FH₃Na₄ (I4/mmm, #139) by HSE → minimum optical phonon frequency ω_min at the Γ point (imaginary modes negative) 144.6 cm-1
InNi₂Pt₃ (P4/mmm, #123), at the lattice parameters of Pt₃Ni₂Au by DFT-LDA → DOS within ~0.2 eV of EF 1.146 states/eV per atom, spin polarization near EF -39.95 %, max. atomic spin moment ms 0.541 μB
IrPtW₂ (Cmmm, #65) by BLYP → formation energy from the elements -0.21 eV per atom
Al₃Ni₂Ti (P3̄m1, #164) by HSE03 → volume per atom 13.4 A^3/atom
Cd₄S₃SeTe₂Zn₂ (C2, #5) by MACE-MPA-0 (machine-learned potential) → formation energy from the elements -0.58 eV per atom
MgPd3Ni2 (P-3m1) by r²SCAN (remark: without LO-TO splitting) → maximum zone-center phonon frequency (no LO-TO splitting) 302 cm-1
AlCuNiZr (F4̄3m, #216) by GGA-PBEsol → bulk elastic modulus 154 GPa
CuMoNbTi (F4̄3m, #216), biaxially strained by +1% in the (001) plane by WC → DOS within ~0.2 eV of EF 1.005 states/eV per atom, average electron speed at the Fermi level 3.311 10⁵ m/s
wurtzite GaP, +3% equibiaxial strain in (112̄0), other strain components zero by HSE → calculated minimum direct band gap 2.055 eV [observed: GaP (P63mc): band gap 2.19 eV (nanostructure, film, 10 K, photoluminescence excitation)]
alpha-SSn, uniaxially strained by +2% along [001] by r²SCAN → volume per atom 25.8 A^3/atom [observed: unstrained SSn (Pnma): volume 24.54 Å³/atom (diffraction)]
WO3 (P-421m), -1.5% biaxial strain in the (100) plane by TM → avg. in-plane stress (+ = tension) -0.614 GPa
CsLiPdF6 (P312) by r²SCAN → formation energy from the elements -2.30 eV per atom
AgLa₂NiSb₂ (P6̄m2, #187) by GGA-PBEsol → bulk elastic modulus 79 GPa
BrF₂K (P6₃/mmc, #194), at the lattice parameters of RbBrF₂ by PET-MAD-S 1.6 (machine-learned potential) (remark: without LO-TO splitting) → maximum zone-center phonon frequency (no LO-TO splitting) 474 cm-1
AsB₃P₄Sb₂ (R3m, #160) by PET-MAD-S 1.6 (machine-learned potential) → minimum optical phonon frequency ω_min at the Γ point (imaginary modes negative) -33.65 cm-1
NiPd5 (Cmmm) by HSE → magnetic moment per atom 0.52 μB per atom